First-principles data

Compound & Symmetry & Functional & Volume [Å³/atom] & experimental value \\
\hline
ordered Nb$_3$Mo$_{0.75}$W$_{0.25}$ & I4/mmm & DFT (PBEsol) & 16.8 & - \\
KAgO2 & P2/m & r2SCAN meta-GGA & 15.7 & - \\
Zn$_3$MgCsP$_3$ & Pmm2 & DFT (PBEsol) & 21.5 & - \\
Ba3LaIn4 & P4/mmm & HSE06 hybrid DFT & 36.8 & - \\
ordered Nb$_3$Te$_{0.5}$Se$_{0.5}$ & Pm$\bar{3}$ & DFT-LDA & 16.7 & - \\
Cu$_5$Ag$_3$ & Cmmm & GAM & 15.2 & - \\
Co$_4$MoNbTi$_6$ & I4/mmm & N12 & 13.8 & - \\
ZnLi$_2$GeS$_4$ & C2 & DFT-LDA & 19.2 & ZnLi2GeS4 (Pc): volume = 19.84 Å³/atom (296 K, diffraction) \\
Ca$_4$GeTe$_2$S$_3$ & C2 & TPSS & 26.6 & - \\
PbScBa$_6$O$_2$ & Fm$\bar{3}$m & vdW-DF & 35.4 & - \\
CoNi & R-3m & MACE-MPA-0 (machine-learned potential) & 10.9 & - \\
Os3As2 & P-3m1 & DFT (PBEsol) & 15.3 & - \\